Within r²SCAN, strontium manganese copper arsenide (Sr₂Mn₂CuAs₃) (space group P6₃/mmc, no. 194) is found to have a maximum on-site magnetic moment of 4.07 Bohr magnetons, a saturation magnetization of 0.00 T and a ferromagnetic stabilization energy relative to the lowest competing magnetic order of -299 meV per magnetic atom.

Within r²SCAN, SrIn₂Ga₂ intermetallic (space group I4/mmm, no. 139) is found to have an atomic volume of 24.7 Å³ per atom.

Within r2SCAN+rVV10, Rb2Hf3O7 (space group P2/m) (remark: without LO-TO splitting) is found to have a highest phonon wavenumber at q = 0 (without LO–TO splitting) of 836 1/cm.

Within isotropic Eliashberg theory in PBEsol, Y₂RhAg intermetallic (space group P4/mmm, no. 123) is found to have an isotropic Eliashberg Tc of 0.0 K.

Within DD-RSH-CAM with spin-orbit coupling, TaSbO4 (space group C2/c) is found to have a calculated VBM–CBM gap of 3.98 eV. In the lab, TaSbO4 (Pna21) shows a band gap of 3.7 eV (powder, diffuse reflectance).

Y₂CuAl intermetallic (space group Fm3̄m, no. 225) was studied in r²SCAN, where its magnetic moment equals 0.00 μB per atom.

Within r2SCAN+rVV10, Zr7Sb (space group P-6m2) is found to have an enthalpy of formation of -0.19 eV atom⁻¹.

MoO₃·H₂O (space group Cmc2₁, no. 36) was studied in r2SCAN+D4, where its density equals 3.72 g/cc and its ΔE vs. competing phases equals 1 meV per atom. Experiment gives H2MoO4 (phase not stated) a density of 3.112 g/cm³.

Within PBEsol, harmonic, ZrAs (space group Fm-3m) is found to have a lowest Γ-point optical phonon frequency (PBEsol, negative if imaginary) of 241 1/cm, a PBEsol wavenumber of the highest mode at q = 0 with no LO-TO correction of 241 1/cm, a minimum phonon wavenumber over wave vectors that double the unit cell (DFT-PBEsol, negative when imaginary) of 68 1/cm, a most negative imaginary-mode wavenumber calculated with the PBEsol functional (0 if none) of 0 1/cm, a highest phonon frequency calculated with PBEsol of 248 1/cm and an average phonon wavenumber in GGA-PBEsol of 163 1/cm.

AgSbSe₂ (space group C2/c, no. 15) was studied in r²SCAN, where its magnetic moment equals 0.00 μB per atom.

Within r²SCAN, GaAl intermetallic (space group P6₃/mmc, no. 194) is found to have an atomic volume of 16.5 Å³ per atom.

F₂H₂K₂Pt (space group I4/mmm, no. 139) was studied in r²SCAN, where its atomic volume equals 14.1 Å³ per atom.

B₁₁Bi₄GaS₂₄ (space group P1, no. 1) was studied in HSE06, where its calculated VBM–CBM gap equals 2.99 eV.

Within HSE06+D3, 1T-PtSe₂ is found to have a calculated VBM–CBM gap of 0.00 eV. In experiments on PtSe2 (1T, P-3m1), the band gap is 0.62 eV (film, bilayer, scanning tunneling spectroscopy).

ISbSe (space group Pnma, no. 62) was studied in r2SCAN, averaged at 300 K, where its average hole effective mass equals 1.06 m_e.

Cs2SnI6 (space group Fm-3m) (element: Cs) was studied in r2SCAN+rVV10, harmonic, where its RMS displacement of Cs along one axis at 298 K (r2SCAN+rVV10) equals 0.197 Å.

Within r2SCAN+rVV10, Br₂CsGeI (space group Amm2, no. 38) is found to have a maximum eigenvalue of the hole effective-mass tensor of 0.23 m_e, an energy separation between the highest and second-highest valence bands at the VBM k-point of 1.84 eV, a minimum CB to CB+1 separation ΔE_min around the CBM of 0.32 eV, a closest approach in energy of the top valence band to the next lower band around the VBM of 1.74 eV, an abs(Ec↑ − Ec↓) of 0.00 eV and a magnitude of the exchange splitting of the valence band edge of 0.00 eV.

AlO₄Sb (space group Cmmm, no. 65) was studied in a calculation of effective masses (r2SCAN on HSE06's structure, without spin-orbit coupling), where its lowest hole effective mass in any crystal direction equals 1.057 m_e, its maximum eigenvalue of the hole effective-mass tensor equals 1.769 m_e and its energy separation between the highest and second-highest valence bands at the VBM k-point equals 0.69 eV.

O₃Te (space group R3̄c, no. 167) was studied in a calculation of effective masses (r2SCAN on HSE06's structure, without spin-orbit coupling), where its maximum eigenvalue of the hole effective-mass tensor equals 4.51 m_e, its energy separation between the highest and second-highest valence bands at the VBM k-point equals 0.07 eV, its closest approach in energy of the top valence band to the next lower band around the VBM equals 0.00 eV, its abs(Ec↑ − Ec↓) equals 0.00 eV and its magnitude of the exchange splitting of the valence band edge equals 0.00 eV.

La3Sn (space group Pm-3m) was studied in r²SCAN, where its maximum on-site magnetic moment equals 0.18 Bohr magnetons, its saturation magnetization equals 0.08 T, its magnitude of the spin polarization at the Fermi level equals 8 % and its ferromagnetic stabilization energy relative to the lowest competing magnetic order equals 1 meV per magnetic atom.

Within r²SCAN, calcium molybdenum boride (CaMoB₄) (space group P6/mmm, no. 191) is found to have an enthalpy of formation of -0.39 eV atom⁻¹.

Within r²SCAN, GeN₂Zn (space group Pmc2₁, no. 26) is found to have a me* of 0.20 m_e.

sodium tantalum molybdenum oxide (NaTaMoO₆) (space group R3, no. 146) was studied in r2SCAN with independent particles and G0W0's gap, where its high-frequency dielectric constant ε∞ in the independent-particle approximation equals 4.91, its Abbe coefficient equals 17.8, its spread in the absorption edge across light polarizations equals 0.06 eV and its absorption coefficient at 285 nm equals 5.96 per μm.

SrMo2N2 (space group P-3m1) was studied in PBEsol, where its density equals 7.90 g/cc and its density of states at the Fermi level equals 0.32 per eV per atom.

Ge₂Se₃Tl₂ (space group R3̄m, no. 166) was studied in r²SCAN, where its enthalpy of formation equals -0.26 eV atom⁻¹.

lithium zinc molybdenum nitride (Li₂ZnMo₂N₄) (space group R3̄m, no. 166) was studied in r²SCAN, where its enthalpy of formation equals -0.60 eV atom⁻¹.

Within a calculation of effective masses (r2SCAN on HSE06's structure, without spin-orbit coupling), yttrium gold oxide (YAuO₂) (space group P6₃/mmc, no. 194) is found to have an average hole effective mass of 1.23 m_e, a m*_DOS,e of 1.12 m_e, a minimum directional electron effective mass of 0.39 m_e, a m*e along the heaviest axis of 0.87 m_e, a splitting between the lowest and next conduction bands at the conduction band minimum of 0.64 eV and a hole density-of-states effective mass of 9.48 m_e.

Within the Bethe-Salpeter equation (on r2SCAN's bands), H₆N₃Y (space group P6₃/m, no. 176) is found to have an Eb^BSE (lowest singlet exciton) of 1.021 eV, an energy of the first bright exciton relative to the lowest singlet exciton of 0.000 meV, an energy of the first non-dark singlet exciton relative to the lowest singlet of 0.000 meV, a total oscillator strength per unit volume of the lowest-energy bright exciton of 2.32 per nm³, a polarization-maximized oscillator strength of the lowest bright excitonic transition of 7.0 per nm³ and an exciton singlet–triplet splitting of 121.2 meV.

cesium tantalum oxide (CsTaO₃) (space group P4mm, no. 99) (temperature: 300) was studied in self-consistent phonons (a learned potential corrected by r2SCAN, on DFT's structure as the potential relaxed it when warm), where its lowest static mode wavenumber in the superlattice at 300 K from SCPH using an r2SCAN-corrected machine-learned force field equals 34 1/cm, its lowest cell-doubling ω_static (SCPH, 300 K, r2SCAN-corrected MLP) equals 42 1/cm, its lowest static optical phonon frequency at Γ (SCPH, r²SCAN-corrected potential, 300 K) equals 75 1/cm, its static frequency of the lowest zone-center optical phonon, if polar, at 300 K (SCPH, r2SCAN-corrected potential) equals 75 1/cm, its σ^A (300 K, SCPH, r²SCAN-corrected ML potential) equals 0.21 and its equilibrium volume at 300 K (SCPH, r2SCAN-corrected MLIP) equals 18.31 Å³ per atom.

TiPd₃ intermetallic (space group I4/mmm, no. 139) was studied in r²SCAN, where its line resistivity at 8 nm linewidth and 300 K (square cross-section, r2SCAN) equals 28.6 micro-ohm cm.

Within r²SCAN, ClHOSr (space group P6₃mc, no. 186) is found to have an atomic volume of 18.6 Å³ per atom.

Within r2SCAN+rVV10, CHf₂Sn MAX phase is found to have a magnetic moment of 0.00 μB per atom.